Computed values

## MoSSe (P6$_{3}$mc, no. 186)
PBE+D3(BJ) results
mean atomic volume: 18.4 Å^3/atom

## FeMo (P4/nmm, no. 129), 2 + 2 superlattice
EAM (force field) results
remark: not the ground state
mean atomic volume: 13.7 Å^3/atom

## Hf$_{3}$ZrSi$_{2}$N$_{2}$ (Pm, no. 6)
PET-MAD-S 1.6 (machine-learned potential) results
mean atomic volume: 14.9 Å^3/atom

## GaAlAsP (Pmm2, no. 25), 1 + 1 superlattice
MACE-MPA-0+D3(BJ) (machine-learned potential) results
mean atomic volume: 21.5 Å^3/atom

## orthorhombic BaTiO$_{3}$
PET-OMat-S (machine-learned potential) results
mean atomic volume: 13.6 Å^3/atom
measured: volume 12.85 Å³/atom (diffraction)

## In$_{2}$MnAlO$_{6}$ (P-6m2, no. 187), 1 + 1 superlattice
MACE-MPA-0 (machine-learned potential) results
mean atomic volume: 11.7 Å^3/atom

## HfTiTa$_{2}$N$_{4}$ (Pmm2, no. 25), 1 + 1 superlattice
DFT (PBE) results
mean atomic volume: 10.7 Å^3/atom

## Mg$_{2}$Zn$_{2}$S$_{3}$Se (Cm, no. 8), 2 + 2 superlattice
DFT (r2SCAN) results
mean atomic volume: 21.9 Å^3/atom

## FeCoSb$_{2}$PS (Pm, no. 6), 2 + 2 superlattice
DFT (PBEsol) results
mean atomic volume: 16.2 Å^3/atom

## AgIr (P4/nmm, no. 129), 2 + 2 superlattice
DFT (PBE) results
mean atomic volume: 16.1 Å^3/atom

## FeRuSiP (Pm, no. 6), 2 + 2 superlattice
SevenNet-l3i5 (machine-learned potential) results
mean atomic volume: 12.7 Å^3/atom

## ordered Al$_{0.5}$Ga$_{0.5}$Sb (P3m1, no. 156), 1 + 1 superlattice
MACE-MPA-0 (machine-learned potential) results
mean atomic volume: 29.9 Å^3/atom